Simulation summary

Within HSE06@PBE, HfGeSi₂O₈ in Pmmm (under 20 GPa pressure) is found to have a calculated E_g (direct) of 3.897 eV.
Within PBE+D3, the Ag-Cu-Sn compound Ag₃Cu₃Sn₂ in Pm is found to have an electronic DOS in a window of about ±0.2 eV centered on the Fermi energy of 0.252 states/eV per atom.
Within GGA-PBE, GaP (gallium phosphide) in P6̄m2 is found to have a volumetric mass density of 4.698 g/cc, an average nearest-neighbor distance of 2.615 angstrom, a length of lattice vector a of 3.596 angstrom, a unit-cell edge length c of 3.178 angstrom and a shortest interatomic distance involving Ga of 2.615 angstrom. Experiment gives GaP (F-43m) a density of 4.1297 g/cm³ (single crystal, 300 K).
Within MACE-MPA-0+D3(BJ) (machine-learned potential), cubic TiSrO₃ in Pm3̄m is found to have a bulk modulus B of 180 GPa. As measured, it has a bulk modulus of 174.1 GPa (perovskite, cubic, 298 K, adiabatic, from single-crystal elastic constants, ultrasonic pulse).
rhombohedral perovskite LaGaO₃ ((0001) in-plane biaxial strain of +1.2%) was studied in GGA-PBE, where its total energy per atom referenced to zero strain equals 3.685 meV/atom and its average in-plane stress (tensile positive) equals 4.008 GPa.
Within r²SCAN, the Fe-Co-Ni compound Fe₃CoNi₈ in P2/m (+1.5% uniaxial strain parallel to [001]) is found to have an electronic DOS in a window of about ±0.4 eV centered on the Fermi energy of 0.563 states/eV per atom, an electron spin polarization in an energy window around E_F of -48.13 % and a largest on-site spin moment of 3.203 μB.
Li₂SbPO₆ in R3̄ was studied in PET-MAD-S 1.6 (machine-learned potential) (remark: without LO-TO splitting), where its highest phonon wavenumber at q = 0 (without LO–TO splitting) equals 862 cm⁻¹.
Within PET-OMat-S (machine-learned potential), Pb5S2Se3 in R-3m (+1.5% uniaxial strain along [11-20]) is found to have a cell volume per atom of 28.9 Å³ per atom.
Within PBE+D3(BJ), Na5Cl4Br in I4/mmm is found to have a calculated E_g (direct) of 4.793 eV.
K2TlBiCl6 in Fm-3m was studied in PET-OMAD-S (machine-learned potential), where its cell volume per atom equals 35.6 Å³ per atom.
Fe₆Ga₂C (iron gallium carbide) in P4/mmm ((100) in-plane biaxial strain of -1.2%) was studied in PET-OMat-S (machine-learned potential), where its total energy per atom referenced to zero strain equals 3.178 meV/atom and its average in-plane stress (tensile positive) equals -3.849 GPa.
wurtzite CdS (+2% uniaxial strain parallel to [112̄0]) was studied in PET-MAD-S 1.6 (machine-learned potential), where its cell volume per atom equals 25.5 Å³ per atom. As measured, unstrained CdS (P63mc) has a volume of 25.12 Å³/atom (diffraction).
Within MACE-MPA-0+D3(BJ) (machine-learned potential), ordered Sn₀.₅Si₀.₅O₂ in C2 is found to have a cell volume per atom of 17.7 Å³ per atom.
Within GGA-PBEsol, a two-dimensional crystal of ordered ZrS₀.₅SeTe₀.₅ (remark: doubtful) is found to have an electronic DOS in a window of about ±0.2 eV centered on the Fermi energy of 0.135 states/eV per atom.
the Fe-Pt-Mn-Ni compound FePtMnNi in Pmmm was studied in r²SCAN, where its net magnetic moment μ equals 2.03 μ_B/atom.
ordered Sn₀.₅Ge₀.₅Se₀.₂₅Te₀.₇₅ in Cm (-0.8% uniaxial strain parallel to [001]) was studied in GGA-PBE, where its distance from tellurium to the furthest atom in its first coordination sphere equals 3.360 angstrom and its average transverse strain equals 0.302 %.